Computed values

Q: What does DFT (r2SCAN) give for K2Mg2Zn15 in R-3m, rhombohedral?
A: The ρ is 5.58 g/cc, the E_hull (compound itself excluded from the hull) is 107 meV atom⁻¹, the cohesive energy per atom is 1.44 eV per atom and the DOS at E_F is 0.34 per eV per atom.

Q: What does anisotropic Eliashberg theory in r²SCAN give for fluorite-type CuAl2 in Fm-3m (spin-orbit: if heavy)?
A: The anisotropic Eliashberg T_c (r2SCAN, with any spin-orbit correction) is 0.0 K.

Task: estimate the HSE06, with r²SCAN's spin-orbit correction result for Y3O2NS in P63mc, hexagonal (wavelength: 266, thickness: 1000, diameter: 30, bias: 2, gap: HSE06, bands: semilocal).
Answer: calculated bandgap of the photodiode absorber 3.33 eV

Task: estimate the r²SCAN+rVV10 result for BaAg2P4(133) surface in Fddd, orthorhombic.
Answer: E_vac − E_F 3.9 eV

Task: estimate the DFT (r2SCAN) result for Ag3Ge5As6 in I-43m, cubic.
Answer: total magnetic moment per atom 0.0 μB per atom

Q: What does isotropic Eliashberg theory in r²SCAN give for Zr4Nb4Ni in Cmc21, orthorhombic?
A: The superconducting critical temperature T_c from the isotropic Eliashberg equations is 9.0 K.

Task: estimate the phonons at Γ and the response to a field (r²SCAN) result for TiPdPb in F-43m (temperature: 600, bands: hse06, carriers: electrons, doping: 19).
Answer: static relative permittivity supplied to AMSET 30.7 and effective polar phonon energy 27 meV

Q: What does HSE06+D3 give for Be3I4Br2 in Pna21, orthorhombic?
A: The calculated smallest valence-to-conduction band separation at the same k-point is 5.22 eV, the ρ is 4.21 g/cc and the E_hull (compound itself excluded from the hull) is 20 meV atom⁻¹.

In the lab, Zr2InC (211 MAX phase, hexagonal, P63/mmc) shows a bulk modulus of 127 GPa (powder, high-pressure XRD in DAC).
Q: What does DFT (r2SCAN) give for Zr2InC in R-3m, rhombohedral?
A: The bulk modulus B_0 is 125 GPa.

Q: What does DFT (r2SCAN) give for Pa3Ir3Sb4 in I-43d, cubic?
A: The ρ is 13.00 g/cc, the E_hull (compound itself excluded from the hull) is -168 meV atom⁻¹ and the cohesive energy per atom is 5.97 eV per atom.

Task: estimate the hybrid DFT (HSE06) result for Na5Ca4(AsO4)4F in I-4, tetragonal.
Answer: calculated smallest valence-to-conduction band separation at the same k-point 5.72 eV

Task: estimate the a learned potential result for Ir4Si3As in Pm (pair: As Si).
Answer: minimum MLIP antisite pair formation energy (cells relaxed with the MLIP, not with DFT) -0.11 eV and machine-learned potential energy difference, lowest competing ordering minus the given structure, in cells relaxed by that potential and not by DFT (smallest cells, or any size if clearly below that structure) -9 meV atom⁻¹

Q: What does DFT (r2SCAN) give for CsHgSbTe3 in Pmn21, orthorhombic?
A: The formation energy per atom is -0.5 eV per atom.

Q: What does r²SCANh give for Mo4SiO8 in F-43m, cubic?
A: The total (electronic + ionic) dielectric constant is 8.

Task: estimate the DFT (r2SCAN) result for Na3Mn6Ga2As6Te2 in P-3m1, trigonal.
Answer: elastic shear modulus 17 GPa and elastic modulus 42 GPa

Task: estimate the DFT (r2SCAN) result for TbNi4P2 in P42/mnm, tetragonal.
Answer: formation energy per atom -0.9 eV per atom